{"formula": "TiOsZnSn", "sg": "F-43m", "xc": "r2SCAN meta-GGA", "formation energy [eV/atom]": -0.12}
{"formula": "NbBeB", "sg": "P-6m2", "xc": "r2SCAN meta-GGA", "formation energy [eV/atom]": -0.71}
{"formula": "Li3EuBe2Ge2", "sg": "R-3m", "xc": "r2SCAN+rVV10", "formation energy [eV/atom]": -0.35}
{"formula": "SrMgVN3", "sg": "C2/c", "xc": "r2SCAN meta-GGA", "formation energy [eV/atom]": -1.17}
{"formula": "Ni7O8", "sg": "C2/m", "xc": "PBE+U", "remark": "the magnetic order is undecided", "largest atomic moment [μB]": 1.67, "magnetisation [T]": 0.62, "size of the spin polarisation at Fermi level [%]": 100, "lead of parallel spins over the best other order [meV per magnetic atom]": -15}
{"formula": "AgPS3", "sg": "C2/m", "xc": "r2SCAN+rVV10", "formation energy [eV/atom]": -0.24}
{"formula": "Mg4Ni3O8", "sg": "I4/mmm", "xc": "r2SCAN+U", "largest altermagnetic splitting [eV]": 0.38, "mean altermagnetic splitting [eV]": 0.054, "lead of the best altermagnetic order over the best other [meV per magnetic atom]": 33.9}
{"formula": "ScGa3N4", "sg": "Pm-3m", "case": "gap: HSE06, wavelength: 589, thickness: 500", "xc": "r2SCAN with independent particles and HSE06's gap, where absorption reaches 1 per μm", "photon energy at which absorption reaches 1 per μm [eV]": 2.55}
{"formula": "CaBi3", "sg": "I4/mmm", "xc": "r2SCAN meta-GGA", "volume [Å³/atom]": 30.9}
{"formula": "CuSe2S7", "sg": "C2", "case": "non-spin-polarized", "xc": "GGA-PBE", "theoretical least direct gap [eV]": 1.25}
{"formula": "strontium copper tellurate", "sg": "I4/m", "xc": "r2SCAN meta-GGA", "density [g/cm³]": 6.12, "cohesive energy [eV/atom]": 4.71}
{"formula": "MgHf2Ta4Rh4", "sg": "R-3m", "xc": "GGA-PBE", "formation energy [eV/atom]": -0.53}
{"formula": "sodium borohydride", "sg": "F-43m", "xc": "r2SCAN meta-GGA", "shear modulus [GPa]": 8, "Young's modulus [GPa]": 21}
{"formula": "rubidium tetrafluoroferrate(III)", "sg": "P4/mmm", "xc": "r2SCAN+U", "formation energy [eV/atom]": -2.82}
{"formula": "scandium monosilicide", "sg": "Pm-3m", "xc": "GGA-PBE", "magnetic moment [μB/atom]": 0.00}
{"formula": "HgSiTe3", "sg": "C2/m", "xc": "HSE06 hybrid DFT", "theoretical band gap [eV]": 0.86}
{"formula": "NaLaNbMoO6", "sg": "P21", "xc": "r2SCAN meta-GGA", "theoretical least direct gap [eV]": 1.14}
{"formula": "Cs3NiF5", "sg": "P4/mmm", "xc": "r2SCAN+U", "formation energy [eV/atom]": -2.74}
{"formula": "RbCu3O2", "sg": "P-3m1", "xc": "r2SCAN meta-GGA", "formation energy [eV/atom]": -0.79}
{"formula": "Rb2Al2Se3S", "sg": "C2/c", "xc": "HSEsol", "magnetic moment [μB/atom]": 0.00}
{"formula": "TmRuGa3", "sg": "Pm-3m", "xc": "r2SCAN meta-GGA", "volume [Å³/atom]": 16.9, "measured": "volume = 17.09 Å³/atom (diffraction)"}
{"formula": "RbCrTi3O8", "sg": "P1", "xc": "r2SCAN+rVV10", "formation energy [eV/atom]": -3.05}
{"formula": "Cs2TeOF4", "sg": "Cmcm", "xc": "r2SCAN meta-GGA", "density [g/cm³]": 4.60, "energy above competing phases [meV/atom]": -58, "cohesive energy [eV/atom]": 3.71}
{"formula": "Li6Ni5O5F6", "sg": "I4/mmm", "xc": "r2SCAN+U", "formation energy [eV/atom]": -2.27}